| formula | space group | case | theory | remark | result | measured |
|---|---|---|---|---|---|---|
| Li | Fm-3m | - | PET-OMat-S (machine-learned potential) | - | V/N 20.1 A^3/atom | volume 21.35 Å³/atom (diffraction) |
| SSeSi | - | two-dimensional structure, bilayer, parallel stacking, Se over S | r2SCAN+D3(BJ) | doubtful | EA 5.58 eV | - |
| AsP2Ta3 | Imm2, no. 44 | - | SevenNet-0 (machine-learned potential) | - | Debye temperature from elastic wave velocities 305.0 K | - |
| MnRuO3 (manganese ruthenium oxide) | R3c, no. 161 | - | DFT (PBEsol) | - | net spin moment 0.60 μB per atom | - |
| W6ReMo intermetallic | P2/m, no. 10 | 2:2 superlattice | DFT (r2SCAN) | - | calculated Eg 0.00 eV | - |
| BiS4SbSn | - | two-dimensional structure, parallel bilayer, S-on-S stacking | PBE0@PBE | - | calculated direct band gap 1.664 eV | - |
| AsBiCd4Cl2 | P3m1, no. 156 | 1:1 superlattice | PET-MAD-S 1.6 (machine-learned potential) | - | elastic constant C44 7.32 GPa | - |
| PtNiCu intermetallic | P3m1, no. 156 | - | DFT (PBEsol) | doubtful | density of states N(E) averaged over approximately EF ± 0.4 eV 1.050 states/eV per atom; spin polarisation near the Fermi level -43.85 % | - |
| Mg3Zn3SSe5 | Cm | 2 + 2 superlattice | DFT (r2SCAN) | - | volumetric mass density 4.037 g/cm³; average nearest-neighbor distance 2.458 Å; cell parameter a 21.11 Å; length of lattice vector b 4.067 Å; lattice parameter c 13.34 Å; lattice parameter β (conventional cell) 90.02 ° | - |
| BaSrMn2O6 (barium strontium manganese oxide) | P-6m2, no. 187 | 1:1 superlattice | DFT (PBE) | - | V/N 13.5 A^3/atom | - |
| FeCoB2 (iron cobalt boride) | Pbcm, no. 57 | 2:2 superlattice | PET-OMat-S (machine-learned potential) | not the ground state | Voigt–Reuss–Hill shear modulus 130.2 GPa; Hill-averaged Young's modulus 336.6 GPa; VRH Poisson's ratio 0.292; aggregate compressional wave velocity VP 7.858 km s⁻¹; speed of sound (shear waves, polycrystal) 4.257 km s⁻¹; Debye temperature from elastic wave velocities 710.7 K | - |
| ordered AlSe0.5S0.5 | - | two-dimensional structure, bilayer, 180° twist, Se on top of S | r2SCAN+D4 | - | ionization potential 6.14 eV | - |
| SSeW | - | two-dimensional structure, bilayer, parallel stacking, S over Se | r2SCAN+rVV10 | doubtful | ionization potential 4.62 eV | - |
| Bi2Te3 (bismuth telluride) | - | two-dimensional structure, parallel-stacked bilayer with Te directly above non-interfacial Te | r2SCAN+D3(BJ) | - | calculated direct band gap 0.770 eV | - |
| Cu3PdN | Pm-3m | - | DFT (PBE) | - | cell parameter a 3.889 Å; volumetric mass density 8.779 g/cm³; average nearest-neighbor distance 2.106 Å; average bond length from Pd to its 12 closest atoms 2.750 Å | - |
| ZrS2 (zirconium disulfide) | - | two-dimensional structure, bilayer, 180° twist, S on top of Zr | DFT-LDA | doubtful | ionization potential 6.74 eV | - |
| Sb2Se2Te | - | two-dimensional structure, parallel bilayer, Se-on-Se stacking | hybrid DFT (HSE06) | - | EA 4.58 eV | - |
| ordered In0.5Ga0.5Se | - | two-dimensional structure, bilayer, 180° twist, Se on top of Ga | PBE+D3(BJ) | - | binding energy per unit area between the two layers 0.293 J m⁻² | - |
| ZrSeTe | - | sheet, two layers, turned 180°, Se over Te | DFT (PBEsol) | doubtful | vacuum work function 5.00 eV | - |
| AgCMn6NZn | P4mm, no. 99 | 1:1 superlattice | DFT (PBE) | doubtful: it includes the strain energy of another functional's geometry | ΔHf -0.01 eV atom⁻¹ | - |
| CrMoN2 (chromium molybdenum nitride) | P63/mmc, no. 194 | - | PW91 | - | calculated Eg 0.00 eV | - |
| cubic perovskite lanthanum gallate | - | - | SevenNet-l3i5 (machine-learned potential) | - | ΔHf -2.62 eV atom⁻¹ | - |
| Ag3Au3Sn2 intermetallic | P-6m2, no. 187 | - | DFT (PBEsol) | - | V/N 18.3 A^3/atom | - |
| ordered CdS0.5Se0.5 | P3m1, no. 156 | - | LAK | doubtful: it includes the strain energy of another functional's geometry | ΔHf -0.86 eV atom⁻¹ | - |
| FeMnPdNi intermetallic | Pmmm, no. 47 | - | MACE-MPA-0 (machine-learned potential) | - | Voigt–Reuss–Hill shear modulus 73.05 GPa; Hill-averaged Young's modulus 188.6 GPa; Γ-point frequency of the computational cell's topmost phonon branch 247.8 cm^-1; VRH Poisson's ratio 0.291; aggregate compressional wave velocity VP 5.336 km s⁻¹; speed of sound (shear waves, polycrystal) 2.897 km s⁻¹ | - |
| C2CdSe2Ti2Zn | Pmm2, no. 25 | 1:1 superlattice | DFT-LDA | - | V/N 17.7 A^3/atom | - |
| NbWSe4 (niobium tungsten selenide) | P-6m2, no. 187 | - | PBE+D3(BJ) | - | ΔHf -0.70 eV atom⁻¹ | - |
| SSb2SeTe | - | two-dimensional structure, bilayer, parallel stacking, Te over S | PBE+D3(BJ) | doubtful: the gap is so narrow that the bands may be crossed or inverted | calculated Eg 0.13 eV | - |
| S4SeSn4Te3 | Cm, no. 8 | - | PW91 | - | calculated Eg 0.00 eV | - |
| HfSeTe | - | two-dimensional structure | PBE+D3(BJ) | - | vacuum work function 4.76 eV | - |
| Na6ZnAlSn intermetallic | Cm, no. 8 | 1:1 superlattice | DFT (PBE) | - | volumetric mass density 2.250 g/cm³; average nearest-neighbor distance 2.970 Å; cell parameter a 9.486 Å; length of lattice vector b 5.481 Å; lattice parameter c 10.41 Å; lattice parameter β (conventional cell) 107.8 ° | - |
| Br3Cl3K2Se | R-3m, no. 166 | 2:2 superlattice | SCAN | doubtful: it includes the strain energy of another functional's geometry | ΔHf -1.22 eV atom⁻¹ | - |